HSE predicts that monoclinic Rb<sub>12</sub>Th<sub>6</sub>Se<sub>19</sub> (space group Cm) has a calculated minimum direct band gap of 2.98 eV and a calculated SOC-corrected band gap of 2.88 eV.
HSE gives orthorhombic yttrium oxytungstate (space group P2<sub>1</sub>2<sub>1</sub>2<sub>1</sub>) a calculated minimum direct band gap of 5.02 eV.
In the lab, Ba5Nb4O15 (P-3m1) shows a smallest direct gap of 3.9 eV (powder, diffuse reflectance). HSE gives hexagonal perovskite Ba<sub>5</sub>Nb<sub>4</sub>O<sub>15</sub> a calculated minimum direct band gap of 4.17 eV.
HSE gives orthorhombic CuCr<sub>2</sub>P<sub>2</sub>N<sub>5</sub> (space group Cmc2<sub>1</sub>) a calculated minimum direct band gap of 1.98 eV.
HSE gives monoclinic Zr<sub>4</sub>O<sub>5</sub>N<sub>2</sub> (space group Cc) a calculated minimum direct band gap of 3.97 eV.
r2SCAN+U gives Ta9VO25 (space group I-4) a calculated minimum direct band gap of 3.17 eV and a calculated SOC-corrected band gap of 3.03 eV.
HSE predicts that Sr2ScVO6 (space group Fm-3m) has a calculated minimum direct band gap of 2.76 eV and a calculated SOC-corrected band gap of 2.67 eV.
HSE predicts that Ag2HgGeTe3S (space group Cm) has a calculated minimum direct band gap of 0.75 eV.
HSE gives SnGeSi4 (space group P-3m1) a calculated minimum direct band gap of 0.75 eV.
HSE gives tetragonal CsInO<sub>2</sub> (space group I-42d) a calculated minimum direct band gap of 3.41 eV.
HSE predicts that monoclinic SnSiTe<sub>2</sub> (space group Cm) has a calculated minimum direct band gap of 0.54 eV.
Experiment gives WSb2O6 (P-1) a band gap of 2.38 eV (nanostructure, UV-vis absorption edge of a suspension). HSE predicts that WSb2O6 (space group Fmm2) has a calculated minimum direct band gap of 3.46 eV.
HSE gives tetragonal MgAu<sub>2</sub>SiTe<sub>4</sub> (space group I-42m) a calculated minimum direct band gap of 0.71 eV.
HSE gives rhombohedral Li<sub>3</sub>Sr<sub>2</sub>InO<sub>4</sub> (space group R3m) a calculated minimum direct band gap of 2.19 eV.
HSE gives rhombohedral Sr<sub>5</sub>In<sub>2</sub>Se<sub>6</sub> (space group R-3m) a calculated minimum direct band gap of 1.79 eV.
HSE predicts that monoclinic Ge<sub>4</sub>O<sub>3</sub>S<sub>5</sub> (space group P2) has a calculated minimum direct band gap of 3.65 eV.